First-principles data

InAuPdSn in P3m1, no. 156 was studied in GGA-PBEsol, where its lattice constant a equals 4.185 Å, its lattice constant c equals 5.486 Å, its density equals 10.71 g/cm³ and its mean distance to the nearest neighbour equals 2.734 Å. FeB-type TiSi in Pnma was studied in GGA-PBEsol, where its lattice constant a equals 6.457 Å, its lattice constant b equals 3.622 Å, its lattice constant c equals 4.965 Å, its density equals 4.344 g/cm³ and its mean distance to the nearest neighbour equals 2.468 Å. In experiments on it, a = 6.55, b = 3.64, c = 4.99 Å (published cell of synthetic TiSi, on the paper's own axes) and the density is 4.32 g/cm³ (orthorhombic, theoretical density). SnGe in P63mc, no. 186 was studied in r²SCAN, where its lattice constant a equals 4.318 Å, its lattice constant c equals 7.121 Å, its density equals 5.526 g/cm³ and its mean distance to the nearest neighbour equals 2.649 Å. Within GGA-PBEsol, Ga3AlN4 in P3m1, no. 156 is found to have a lattice constant a of 3.164 Å, a lattice constant c of 10.28 Å, a density of 5.445 g/cm³ and a mean distance to the nearest neighbour of 1.924 Å.